Computed values

r2SCAN+rVV10 gives vanadium(V) oxide (P42/mbc) a volume per atom of 13.8 Å^3/atom. In experiments on V2O5 (Pmmn), the volume is 12.91 Å³/atom (diffraction). Boltzmann equation in r2SCAN+rVV10 gives Cs4In2BiSb3 (Cmcm) (temperature: 300) a r²SCAN+rVV10 κ_l,avg at room temperature of 0.28 W m-1 K-1, a minimum over directions of the lattice thermal conductivity κ_l at room temperature from r2SCAN Boltzmann transport of 0.16 W m-1 K-1, a max-to-min anisotropy ratio of the phonon thermal conductivity at room temperature from r²SCAN BTE calculations of 2.64, an average relative linewidth ⟨Γ/ω⟩ at room temperature from the r2SCAN phonon Boltzmann equation of 5.14 % and an off-diagonal fraction κ_OD/κ_L at room temperature (BTE, r2SCAN) of 28.98 %. r2SCAN+U gives CuPdPt2O7 (P-1) a ρ of 9.41 g/cc. r2SCAN+rVV10 gives beryllium fluoride (P42/nmc) a volume per atom of 9.2 Å^3/atom. When BeF2 (P6222) is measured, the volume is 12.43 Å³/atom (diffraction). HSEsol predicts that Zr2TiN4 (Pnma) has a calculated bandgap energy of 1.80 eV. r2SCAN predicts that the (110) surface of Re4Al3 (I4/mmm) has a surface energy γ of 2.12 J/m². PBEsol predicts that TiWSi4 (P4/mmm) has a ρ of 7.01 g/cc, an energy above the lowest-energy combination of other phases of 80 meV per atom and a DOS at E_F of 0.32 per eV per atom. r2SCAN+rVV10 predicts that Cu2Be13Te14 (R3m) has a net spin moment of 0.00 μB per atom. r2SCAN gives the CeBiNTe2 (001) surface (P4/nmm) a VBM depth below vacuum of 5.04 eV. HSE06 gives SnGe2Si (I-42d) a calculated smallest valence-to-conduction band separation at the same k-point of 1.05 eV, a ρ of 4.92 g/cc and an energy above the lowest-energy combination of other phases of 43 meV per atom. r2SCAN+rVV10 gives RbKPdP2 (Cmcm) a ΔH_f of -0.64 eV atom⁻¹. r2SCAN+DMFT at 600 K with a fixed double counting, paramagnetic, with an assumed rate for phonons predicts that Mn5Fe2H13 (P-31c) has a DMFT resistivity at 600 K of 907 μΩ cm and a Seebeck coefficient S of the paramagnetic phase at T = 600 K from DMFT of -119 uV/K.